Formula & Symmetry & System & Functional & Result & measured \\
\hline
Cd4SnS3Te2 & I4mm & - & r²SCAN & volume per atom 24.7 Å^3/atom & - \\
orthorhombic ZnPb$_{2}$Se$_{2}$Te & Immm, no. 71 & - & GGA-PBE & density of states N(E) averaged over approximately E$_{F}$ ± 0.2 eV 0.084 states/eV per atom & - \\
monoclinic Ge$_{2}$Bi$_{2}$Te$_{5}$ & Cm, no. 8 & uniaxial strain ε = +1.5% along [100] & r²SCAN & volume per atom 33.7 Å^3/atom & - \\
TaN & P63/mmc & on the lattice of HfN & LDA & density of states N(E) averaged over approximately E$_{F}$ ± 0.2 eV 0.257 states/eV per atom & - \\
rocksalt indium(III) nitride & - & - & LDA & volume per atom 12.4 Å^3/atom & InN (P63mc): volume 15.39 Å³/atom (diffraction) \\
rhombohedral Al$_{4}$InN$_{5}$ & R-3m, no. 166 & (0001) plane strained biaxially by -1.5% & AM05 & average electron effective mass 0.54 m₀ & - \\
YScGaN3 & P3m1 & -2% biaxial strain in the (0001) plane & GLLB-SC & calculated smallest direct gap 3.147 eV & - \\
orthorhombic CdNiO$_{4}$ & Imma, no. 74 & - & GGA-PBEsol & density of states N(E) averaged over approximately E$_{F}$ ± 0.4 eV 0.299 states/eV per atom & - \\
zincblende indium(III) phosphide & - & - & LDA & calculated energy gap 0.41 eV & band gap 1.35 eV (300 K) \\
Zn2SiGeN4 & Pc & - & GGA-PBEsol & min. optical phonon freq. at Γ (imag. as negative) 131.3 cm-1 & - \\
HfSi2N4 & I-42d & on the lattice of GeSi2N4 & GGA-PBE & calculated smallest direct gap 2.937 eV & - \\
cubic Zn$_{4}$Te$_{3}$Se & P-43m, no. 215 & - & LDA & volume per atom 25.6 Å^3/atom & - \\